- AgGa2Si2As5 (#9): r2SCAN meta-GGA computed band gap 0.41 eV
- Sb2O2BrF (#2): r2SCAN+rVV10 bulk modulus 22 GPa
- HfTiVO6 (#102): Meep, on r2SCAN+U with the gap of HSE06 wire-grid extinction ratio at 193 nm 39.0 dB, wire-grid transmittance at 193 nm 28 %
- CsTaB2O6 (#31): r2SCAN meta-GGA volume 14.6 Å³ per atom [measured: volume = 14.41 Å³/atom (diffraction)]
- Na16Ga4GeTe12 (#197): r2SCAN meta-GGA computed band gap 1.53 eV
- ScPt2In2 (#194), element: Sc: r2SCAN, harmonic lowest optical phonon at Γ (negative if imaginary) by r2SCAN 32 cm⁻¹, highest phonon at Γ without the LO shift by r2SCAN 161 cm⁻¹, lowest phonon among the waves that double the cell (negative if imaginary) by r2SCAN 19 cm⁻¹, most imaginary phonon (negative, or 0 if there is none) by r2SCAN 0 cm⁻¹, top of the phonon spectrum by r2SCAN 181 cm⁻¹, mean phonon frequency by r2SCAN 114 cm⁻¹
- BiSbTe3 (P21/m): r2SCAN+rVV10 volume 34.0 Å³ per atom
- RbMn4O8 (#8), temperature: 300: Boltzmann equation in the hybrid HSE06 (remark: without scattering by spins) mean lattice thermal conductivity at 300 K by the Boltzmann equation in HSE06 10.93 W/(m K), lattice thermal conductivity in HSE06 at 300 K in the worst direction 2.91 W/(m K), ratio of the lattice thermal conductivity in HSE06 at 300 K in the best direction to that in the worst 8.3
- GeSe (#12): r2SCAN meta-GGA net magnetic moment 0.00 μB per atom
- ScSbO4 (#65), temperature: 300: Boltzmann equation in r2SCAN mean lattice thermal conductivity at 300 K by the Boltzmann equation in r2SCAN 34.38 W/(m K), lattice thermal conductivity in its worst direction at 300 K by the Boltzmann equation in r2SCAN 20.11 W/(m K), ratio of the best direction's lattice thermal conductivity to the worst's at 300 K by the Boltzmann equation in r2SCAN 2.61, mean width of the phonons, as a share of their frequency, at 300 K by the Boltzmann equation in r2SCAN 0.94 %, share of the lattice thermal conductivity that is tunnelling between modes at 300 K by the Boltzmann equation in r2SCAN 0.78 %
- PtZr2Se6 (P-31m): HSE06 hybrid DFT computed band gap 1.23 eV
- beta-GaN, start: r²SCAN: GW (G0W0 from r2SCAN) computed band gap 3.29 eV [measured: band gap = 3.3 eV (zincblende, 0 K)]
- La3Pd7Au2 (#123): r2SCAN+rVV10 bulk modulus 124 GPa
- LiPtAsO5 (#15): r2SCAN meta-GGA volume 11.0 Å³ per atom
- Sn2OIF (P21/c): Meep, on r2SCAN with the gap of HSE06 wire-grid extinction ratio at 248 nm 42.0 dB, wire-grid transmittance at 248 nm 43 %
- (210) PdCdAs surface (#216): r2SCAN meta-GGA surface energy 0.65 J/m²